Calculated properties

When PtAl5 [P-3m1, trigonal] is calculated with DFT (PBEsol), the incompressibility is 104 GPa. When Au4Ag3 [Immm, orthorhombic] is calculated with EAM (force field), the incompressibility is 143 GPa. When Nb6NiPt [Pm-3] is calculated with DFT (PBEsol), the incompressibility is 210 GPa. We ran PET-MAD-S 1.6 (machine-learned potential) on AgLaPt2Al2 [P-3m1, trigonal] and found that its incompressibility is 102 GPa. When WRhNi2 [P4/mmm, tetragonal] (same cell size and shape as TaRhNi2) is calculated with PET-OMat-S (machine-learned potential), the incompressibility is 223 GPa. When tin ditelluride [R-3m, rhombohedral] is calculated with vdW-DF-cx, the incompressibility is 47 GPa. We ran SevenNet-0 (machine-learned potential) on BaSrScTiO6 [F-43m, cubic] and found that its incompressibility is 146 GPa. We ran MACE-MPA-0 (machine-learned potential) on CuIn2PtO6 [R3, rhombohedral] and found that its incompressibility is 146 GPa. When W3GaC2 [P6_3/mmc, hexagonal] is calculated with DFT (PBEsol), the incompressibility is 260 GPa. We ran r2SCAN meta-GGA on CaMnF6 [P312] and found that its incompressibility is 46 GPa. We ran SevenNet-0 (machine-learned potential) on Ni12AlSb3 [P4/mmm, tetragonal] and found that its incompressibility is 174 GPa. When MgHfNi4 [F-43m, cubic] is calculated with HSE06 hybrid DFT, the incompressibility is 165 GPa. We ran PET-MAD-S 1.6 (machine-learned potential) on Al4SnSe8 [R3m, rhombohedral] and found that its incompressibility is 58 GPa. As measured, As (R-3m) has a bulk modulus of 41.2 GPa (single crystal, single-crystal X-ray diffraction in helium at room temperature). When As [Pm-3m] is calculated with DFT-LDA (remark: doubtful), the incompressibility is 92 GPa. We ran DFT (PBEsol) on Be2HgZn2Te5 [I-4m2, tetragonal] and found that its incompressibility is 52 GPa. We ran HISS on CaPd2GeSi [P4/nmm, tetragonal] and found that its incompressibility is 105 GPa.